Computed values

revPBE predicts that a 2D slab of ordered InTe0.5Se0.5 (remark: doubtful) has an E_vac − E_VBM of 5.43 eV.

DFT-PBEsol gives Li_Pt in Pt (platinum) (substitution level 1/27) a unit-cell parameter a of 3.904 angstrom, an average of the 12 shortest interatomic distances from the doping site of 2.718 angstrom and a ΔV_atom/V_atom of -0.965 %.

DFT-PBE gives rhombohedral ordered LiTa0.5Nb0.5O3 [R3] a volume per atom of 10.9 Å³/atom.

WC gives Co_Si[0] in ε-cobalt monosilicide (32-site supercell) (remark: doubtful: the moment doesn't fit the electron count, so bands are partly filled on this k-mesh) a net μ_spin per cell of 4.298 μ_B and a largest single-site spin moment (m_max) of 1.698 μ_B.

DFT-PBEsol gives H_i[0] in delta3-molybdenum mononitride (32-site supercell) a maximum displacement of a host atom from its unrelaxed position of 0.098 angstrom.

r2SCAN+rVV10 gives a 2D slab of rhombohedral boron nitride (thickness of 2 layers) (remark: doubtful) an electron affinity χ of 0.93 eV. When BN (cubic, F-43m) is measured, the electron affinity is -0.3 eV.

PET-OMAD-S (machine-learned potential) predicts that rhombohedral ordered BePbAs1.5P0.5 [R3m] has a bulk elastic modulus of 59 GPa.

SCAN gives the (110) facet of cubic AlN (aluminum nitride) [F-43m] (7.8 Å thick film) an E_vac − E_VBM of 5.70 eV. Experimentally, AlN (P63mc) has an ionisation energy of 9.5 eV (air-exposed epitaxial film, unchanged after sputter and anneal, synchrotron ARUPS).

PBE+D3(BJ) predicts that Br_Se (next to 3 Ti) in trigonal ordered Hf0.5Ti0.5Se2 [P-3m1] (substitution level 1/16) (remark: doubtful: the average over energy may be far from the value at the Fermi level itself, and can even change the other way) has a density of electronic states g(E) within roughly 0.4 eV on either side of the Fermi level of 0.299 states/eV per atom.

vdW-DF-cx gives tetragonal CrS2 (chromium disulfide) [I-42d] (remark: doubtful: it includes the strain energy of another functional's geometry) a formation energy per atom of -0.36 eV atom⁻¹.

HSEsol gives the (0001) facet of hexagonal molybdenum indium telluride Mo3InTe3 [P63/m] (9.2 Å thick film) an electron affinity χ of 4.38 eV.

DFT-r2SCAN gives orthorhombic ordered Sn0.5Si0.5O2 [Pmmm] a calculated bandgap of 2.52 eV.

DFT-PBE predicts that trigonal ordered Sn0.5Si1.5GeC [P3m1] has a density of electronic states g(E) within roughly 0.2 eV on either side of the Fermi level of 0.121 states/eV per atom, a VRH shear modulus G of 56.33 GPa, a Young's modulus (Voigt–Reuss–Hill average) of 140.4 GPa, a stiffness matrix element C11 of 154.6 GPa, a stiffness matrix element C12 of 64.22 GPa and a stiffness matrix element C13 of 39.30 GPa.

SevenNet-0 (machine-learned potential) predicts that V_Si[0] (site 1 of 2) in monoclinic ordered Sn0.2Si0.3Ge0.5 [Cm] (30-atom host supercell, chemical potentials taken from the elemental phases) has a ΔE_f of 1.06 eV.

HSE06@PBE predicts that Sb4Se3Te3 [P-1] (remark: doubtful: the step to a band edge, which was taken from another method's bands, may not hold here) has a calculated electronic gap between occupied and empty levels of 0.000 eV.

DFT-PBEsol gives the (001) facet of FeB-type titanium monosilicide [Pnma] (12.5 Å thick film) (remark: doubtful: it includes the strain energy of another functional's geometry) a surface energy per unit area of 2.71 J m-2.

PET-OMAD-S (machine-learned potential) predicts that trigonal molybdenum tungsten oxide MoW2O9 [P-3m1] has a volume per atom of 13.7 Å³/atom.

WC predicts that trigonal Ta2WNb3C3N3 [P31m] has a density of electronic states g(E) within roughly 0.4 eV on either side of the Fermi level of 0.364 states/eV per atom.

DFT-PBE gives the (010) surface of TiAl2 [Cmmm] (6.1 Å film) an E_vac − E_F of 4.25 eV.

AM05 predicts that the (11-20) facet of trigonal cadmium zinc telluride Cd2ZnTe3 [P3m1] (4.6 Å thick film) has an electron affinity χ of 3.14 eV.

DFT-r2SCAN predicts that a neutral Ga-on-As antisite (site 3 of 3) in In2Ga2As3Sb [Pm] (32-atom cell, from the pure elements) has a ΔE_f of 1.80 eV.

DFT-PBEsol gives the (100) facet of tetragonal Ti2Mo2CN [I-4m2] (4.2 Å thick film) a density of electronic states g(E) within roughly 0.2 eV on either side of the Fermi level of 0.787 states/eV per atom.

DFT-r2SCAN predicts that the (010) facet of orthorhombic ordered Ta0.25Nb0.75O2 [Cmmm] (7.0 Å thick film) has a surface energy per unit area of 1.10 J m-2.

PET-MAD-S 1.6 (machine-learned potential) predicts that the (11-20) facet of rhombohedral scandium tantalum carbide ScTaC2 [R-3m] (9.5 Å thick film) has a surface energy per unit area of 3.26 J m-2.

LAK gives Hg_Cu (site 1 of 2) in famatinite-type Cu3AsSe4 (substitution level 1/12) (remark: doubtful: it includes the strain energy of another functional's geometry) an energy of substitution of 1.06 eV.

DFT-r2SCAN predicts that the (110) facet of tetragonal intermetallic CoAu [P4/mmm] (3.9 Å thick film) has an E_vac − E_F of 4.88 eV.

PET-OMAD-S (machine-learned potential) gives trigonal ordered K5AuAs1.5P0.5 [P3m1] a volume per atom of 33.1 Å³/atom.

DFT-PBEsol predicts that the (010) facet of orthorhombic thallium tantalum sulfide TlTaS3 [Pnma] (3.5 Å thick film) has a calculated bandgap of 1.13 eV. Measurements on bulk TlTaS3 (Pnma) find an optical gap of 0.78 eV (at an unstated temperature).

DFT-PBE gives the (100) facet of orthorhombic copper titanium germanide CuTiGe [Cmcm] (5.6 Å thick film) a mean NN distance of 2.518 angstrom, a distance between the top and bottom atomic planes of the slab of 4.082 angstrom and a min. internuclear distance of 2.446 angstrom.

DFT-PBEsol gives the (100) facet of tetragonal SnSi2Ge3 [I-4m2] (H-passivated thin film, t = 4.0 Å) an electron affinity χ of 3.28 eV.

DFT-PBE predicts that V_Ti[0] (next to 10 Al and 2 Ti) in orthorhombic intermetallic Ti4PtAl7 [Pmmm] (24-site supercell) has a mean outward displacement of first-shell atoms from the defect site of -0.011 angstrom and a maximum displacement of a host atom from its unrelaxed position of 0.138 angstrom.

DFT-r2SCAN predicts that the (11-20) surface of InAl4Sb5 [R3m] (8.9 Å film) (remark: doubtful: it includes the strain energy of another functional's geometry) has a surface energy per unit area of 0.57 J m-2.